With MACE-MPA-0 (machine-learned potential), we obtain for Ga6As2PSb3 [P31m] an E_form of -0.23 eV atom⁻¹. With r2SCAN meta-GGA, we obtain for C substituting for B (7-fold site) in FeB4 [Pnnm] (3.12% C) an a-axis lattice constant of 4.550 Å, a b lattice parameter of 5.242 Å, a cell parameter along the c axis of 2.980 Å, a mean distance between the dopant and its 7 nearest neighbours of 1.901 Å and a change in cell volume per atom of -0.141 %. With DFT (PBEsol), we obtain for Al substituting for Si (site 1 of 2) in SnSi3O8 [C2] (1 in 6) an a-axis lattice constant of 7.428 Å, a b lattice parameter of 7.529 Å, a cell parameter along the c axis of 7.462 Å, a mean distance between the dopant and its 4 nearest neighbours of 1.732 Å and a change in cell volume per atom of 11.31 %. With r2SCAN meta-GGA, we obtain for the (11-20) surface of TaNb2N3 [P-6m2] (5.9 Å film) a density of states within about 0.2 eV of the Fermi energy of 0.596 states/eV per atom. Calculations on 2H-MoTe2 [P63/mmc] with r2SCAN+rVV10 yield an atomic volume of 25.8 Å^3/atom. As measured, MoTe2 (P63/mmc) has a volume of 24.96 Å³/atom (diffraction). Calculations on the (010) surface of YSc2N3 [Immm] (4.7 Å film) with DFT (PBE) yield a calculated minimum vertical band gap of 0.535 eV. With DFT (PBE), we obtain for WV2MoO10 [P-4] a magnetic moment of 0.14 μ_B/atom. With PET-MAD-S 1.6 (machine-learned potential), we obtain for Y₄P₂Se₂S [P4̄2m] a K0 of 50 GPa. Calculations on ordered Hg₀.₈Zn₀.₂Se₀.₂Te₀.₈ [R3m] with Stillinger-Weber (force field) yield an elastic constant C44 of 13.76 GPa. With DFT-LDA, we obtain for Fe2AsI [P4mm] (remark: doubtful: it includes the strain energy of another functional's geometry) an E_form of 0.03 eV atom⁻¹. Calculations on the Pb_Nb defect (site 2 of 4) in ordered NbW₀.₅Mo₀.₅ [Pmm2] (x_Pb = 25%) with DFT (PBEsol) yield a density of states within about 0.4 eV of the Fermi energy of 0.658 states/eV per atom. With r2SCAN meta-GGA, we obtain for the (112̄0) surface plane of ordered AlP₀.₅As₀.₅ [P3m1] (11.9 Å thick) (remark: doubtful: it includes the strain energy of another functional's geometry) a specific surface energy of 0.84 J/m2. Calculations on the (112̄0) surface plane of ordered InP₀.₈As₀.₂ [R3m] (8.5 Å thick) with DFT (PBE) yield an ionisation energy of 5.17 eV. With PBE+D3(BJ), we obtain for ordered In₀.₅Ga₀.₅Se [R3m] an E_form of -0.49 eV atom⁻¹. Calculations on the (110) surface plane of zinc blende AlP (3.9 Å thick) with DFT (PBE) yield a calculated minimum vertical band gap of 2.411 eV. In experiments on bulk AlP (zincblende, F-43m), the smallest direct gap is 3.63 eV (4 K, optical). With DFT-LDA, we obtain for a sheet of Ge2Sb2S5 [P-3m1] (1 layer) an energy of cleavage of 0.20 J/m2.